Formula; Space group; Case; measured; Functional; Result
ordered Hf0.5Zr0.5O2; P-4m2; +1.6% axial strain in the [001] direction; -; DFT (PBEsol); "lattice parameter a 3.563 Å; unit-cell edge length c 5.236 Å; crystal density 8.335 g/cc; mean nearest-neighbor separation 2.061 Å; minimum distance from O to its nearest neighbors 2.055 Å; longest center-to-vertex distance in the O coordination polyhedron 2.066 Å"
Ni2Pd2Co3; R3m; -; -; DFT (PBE); "lattice parameter a 2.616 Å; unit-cell edge length c 43.86 Å; crystal density 9.719 g/cc; mean nearest-neighbor separation 2.529 Å"
NiRuSi4; R-3m; external pressure of 4 GPa; -; DFT (PBEsol); "lattice parameter a 3.831 Å; unit-cell edge length c 19.33 Å; crystal density 5.517 g/cc; mean nearest-neighbor separation 2.336 Å; minimum distance from Ni to its nearest neighbors 2.309 Å; longest center-to-vertex distance in the Ni coordination polyhedron 2.347 Å"
Sn4Ge4Te9S3; P1; -4.5% axial strain in the [100] direction; -; rVV10; "lattice parameter a 7.422 Å; cell parameter along the b axis 8.124 Å; unit-cell edge length c 10.85 Å; crystal density 5.220 g/cc; mean nearest-neighbor separation 2.571 Å; minimum distance from S to its nearest neighbors 2.272 Å"
ZnFe6Si; P2/m; -0.8% axial strain in the [100] direction; -; DFT (PBE); "lattice parameter a 2.498 Å; cell parameter along the b axis 7.762 Å; unit-cell edge length c 4.973 Å; crystal density 7.580 g/cc; mean nearest-neighbor separation 2.440 Å; minimum distance from Zn to its nearest neighbors 2.470 Å"
ScTaO4; P21; +1% uniaxial strain along [100]; -; DFT (PBE); "lattice parameter a 5.109 Å; cell parameter along the b axis 5.080 Å; unit-cell edge length c 5.271 Å; crystal density 7.148 g/cc; mean nearest-neighbor separation 2.028 Å; minimum distance from O to its nearest neighbors 1.962 Å"
ordered Hf0.25Ti0.75Si; Pm; -; -; DFT (r2SCAN); "lattice parameter a 5.060 Å; cell parameter along the b axis 3.667 Å; unit-cell edge length c 6.612 Å; crystal density 5.880 g/cc; mean nearest-neighbor separation 2.500 Å; cell angle beta (conventional cell) 90.50 °"
Ta2ZrCoO8; P2; -; -; PBE+U; "lattice parameter a 4.816 Å; cell parameter along the b axis 5.790 Å; unit-cell edge length c 5.159 Å; cell angle beta (conventional cell) 91.20 °"
scandium aluminate; R3c; external pressure of 5 GPa; ScAlO3 (perovskite, Pnma) at ambient pressure: density = 4.28 g/cm³; DFT (PBEsol); "lattice parameter a 5.043 Å; unit-cell edge length c 13.02 Å; crystal density 4.168 g/cc; mean nearest-neighbor separation 1.902 Å; minimum distance from Sc to its nearest neighbors 2.041 Å; longest center-to-vertex distance in the Sc coordination polyhedron 2.185 Å"
SnGeSi; C2/m; -; -; DFT (PBEsol); "lattice parameter a 13.79 Å; cell parameter along the b axis 4.118 Å; unit-cell edge length c 5.892 Å; crystal density 4.809 g/cc; mean nearest-neighbor separation 2.463 Å; cell angle beta (conventional cell) 115.1 °"
Cr4MgS8; R3m; +1.5% axial strain in the [11-20] direction; -; DFT (PBE); "lattice parameter a 6.899 Å; unit-cell edge length c 17.26 Å; crystal density 3.391 g/cc; mean nearest-neighbor separation 2.382 Å; minimum distance from Mg to its nearest neighbors 2.510 Å; longest center-to-vertex distance in the Mg coordination polyhedron 2.561 Å"
Al4AgNi2Ru; R-3m; under biaxial strain of +1.2% in the (0001) plane; -; DFT (PBE); "lattice parameter a 4.275 Å; unit-cell edge length c 20.85 Å; crystal density 6.555 g/cc; mean nearest-neighbor separation 2.518 Å; minimum distance from Al to its nearest neighbors 2.482 Å; longest center-to-vertex distance in the Al coordination polyhedron 3.115 Å"
Hf2ZrTiN4; Cm; -3% biaxial strain in the (001) plane; -; DFT-LDA; "lattice parameter a 10.04 Å; cell parameter along the b axis 3.033 Å; unit-cell edge length c 5.554 Å; crystal density 11.03 g/cc; mean nearest-neighbor separation 2.142 Å; minimum distance from Hf to its nearest neighbors 2.144 Å"
Ni4YLuSi4; C2/m; under biaxial strain of +1.5% in the (001) plane; -; DFT (PBEsol); "lattice parameter a 10.33 Å; cell parameter along the b axis 3.964 Å; unit-cell edge length c 7.751 Å; crystal density 6.945 g/cc; mean nearest-neighbor separation 2.416 Å; minimum distance from Si to its nearest neighbors 2.255 Å"
CuGaSe2; Pmn21; +1% biaxial strain in the (100) plane; unstrained CuGaSe2 (chalcopyrite, I-42d): density = 5.57 g/cm³ (X-ray density, X-ray diffraction); DFT-LDA; "lattice parameter a 3.907 Å; cell parameter along the b axis 7.876 Å; unit-cell edge length c 5.565 Å; crystal density 5.648 g/cc; mean nearest-neighbor separation 2.359 Å; minimum distance from Ga to its nearest neighbors 2.348 Å"
In2SeS; Pm; -; -; PBE+D3(BJ); "lattice parameter a 6.851 Å; cell parameter along the b axis 3.959 Å; unit-cell edge length c 16.53 Å; crystal density 5.093 g/cc; mean nearest-neighbor separation 2.583 Å; cell angle beta (conventional cell) 97.66 °"
Ca3Co2TiO8; P21; -; -; PBE+U; "lattice parameter a 5.506 Å; cell parameter along the b axis 5.445 Å; unit-cell edge length c 11.32 Å; cell angle beta (conventional cell) 90.20 °"
14H-silicon carbide; -; -; "a = 3.08, c = 35.277 Å (diffraction); SiC (phase not stated): density = 3200 kg/m³, or 3.2 g/cm³ (filament)"; DFT (r2SCAN); "lattice parameter a 3.078 Å; unit-cell edge length c 35.23 Å; crystal density 3.224 g/cc; mean nearest-neighbor separation 1.885 Å; minimum distance from C to its nearest neighbors 1.884 Å; longest center-to-vertex distance in the C coordination polyhedron 1.893 Å"
AlGaInN3; Cc; +0.8% axial strain in the [010] direction; -; DFT (PBE); "lattice parameter a 9.907 Å; cell parameter along the b axis 5.765 Å; unit-cell edge length c 5.320 Å; crystal density 5.542 g/cc; mean nearest-neighbor separation 1.964 Å; minimum distance from Ga to its nearest neighbors 1.976 Å"
ZnTi3; Pmm2; under biaxial strain of +1.5% in the (001) plane; -; DFT (PBEsol); "lattice parameter a 2.821 Å; cell parameter along the b axis 4.727 Å; unit-cell edge length c 4.828 Å; crystal density 5.391 g/cc; mean nearest-neighbor separation 2.763 Å; minimum distance from Zn to its nearest neighbors 2.741 Å"
diindium pentatelluride; I4/m; -; -; DFT (PBEsol); "lattice parameter a 7.985 Å; unit-cell edge length c 7.292 Å; crystal density 6.197 g/cc; mean nearest-neighbor separation 2.856 Å; minimum distance from In to its nearest neighbors 2.829 Å; longest center-to-vertex distance in the In coordination polyhedron 2.829 Å"
B4P2AsSb; Pmm2; +2% axial strain in the [001] direction; -; DFT (r2SCAN); "lattice parameter a 3.356 Å; cell parameter along the b axis 6.721 Å; unit-cell edge length c 4.889 Å; crystal density 4.545 g/cc; mean nearest-neighbor separation 2.038 Å; minimum distance from P to its nearest neighbors 1.996 Å"
K6CoGe2O8; P-1; -; -; PBE+U; "lattice parameter a 6.437 Å; cell parameter along the b axis 6.891 Å; unit-cell edge length c 7.830 Å"
Al2Ga3InN6; Cm; -; -; DFT (PBE); "lattice parameter a 11.97 Å; cell parameter along the b axis 3.240 Å; unit-cell edge length c 7.713 Å; crystal density 5.311 g/cc; mean nearest-neighbor separation 1.945 Å; cell angle beta (conventional cell) 105.0 °"
hexagonal rhenium diboride; -; -; a = 2.9, c = 7.478 Å (hexagonal, powder), density = 12.7 g/cm³; DFT (r2SCAN); "lattice parameter a 2.907 Å; unit-cell edge length c 7.471 Å; crystal density 12.62 g/cc; mean nearest-neighbor separation 1.959 Å"
PtTiS4; P2/m; -; -; r2SCAN+D3(BJ); "lattice parameter a 5.641 Å; cell parameter along the b axis 3.485 Å; unit-cell edge length c 5.829 Å; crystal density 5.381 g/cc; mean nearest-neighbor separation 2.403 Å; cell angle beta (conventional cell) 91.40 °"
TaSbV2O10; P4; under biaxial strain of +1.6% in the (001) plane; -; DFT (PBEsol); "lattice parameter a 6.841 Å; unit-cell edge length c 3.906 Å; crystal density 5.130 g/cc; mean nearest-neighbor separation 1.767 Å; minimum distance from O to its nearest neighbors 1.711 Å; longest center-to-vertex distance in the O coordination polyhedron 2.053 Å"
thortveitite-type zinc pyrovanadate; -; -1.2% axial strain in the [100] direction; -; DFT (r2SCAN); "lattice parameter a 6.421 Å; cell parameter along the b axis 8.532 Å; unit-cell edge length c 4.991 Å; crystal density 4.313 g/cc; mean nearest-neighbor separation 1.771 Å; minimum distance from V to its nearest neighbors 1.701 Å"
GdPtHgCd; F-43m; +2.4% uniaxial strain along [111]; -; DFT (PBE); "lattice parameter a 7.055 Å; crystal density 12.59 g/cc; mean nearest-neighbor separation 3.019 Å; minimum distance from Pt to its nearest neighbors 3.000 Å; longest center-to-vertex distance in the Pt coordination polyhedron 3.220 Å; mean transverse normal strain -0.932 %"
Al2LuLaO6; P4/mmm; external pressure of 3 GPa; -; DFT (PBE); "lattice parameter a 3.723 Å; unit-cell edge length c 7.440 Å; crystal density 7.468 g/cc; mean nearest-neighbor separation 2.001 Å; minimum distance from Lu to its nearest neighbors 2.582 Å; longest center-to-vertex distance in the Lu coordination polyhedron 2.633 Å"
rocksalt tin arsenide; -; -; a = 5.723 Å (NaCl-type, X-ray powder diffraction); DFT (PBE); "lattice parameter a 5.804 Å; crystal density 6.578 g/cc; mean nearest-neighbor separation 2.902 Å"
SnZn3O4; P3m1; at 4 GPa; -; DFT (PBEsol); "lattice parameter a 3.232 Å; unit-cell edge length c 11.29 Å; crystal density 6.162 g/cc; mean nearest-neighbor separation 1.989 Å; minimum distance from O to its nearest neighbors 1.945 Å; longest center-to-vertex distance in the O coordination polyhedron 2.243 Å"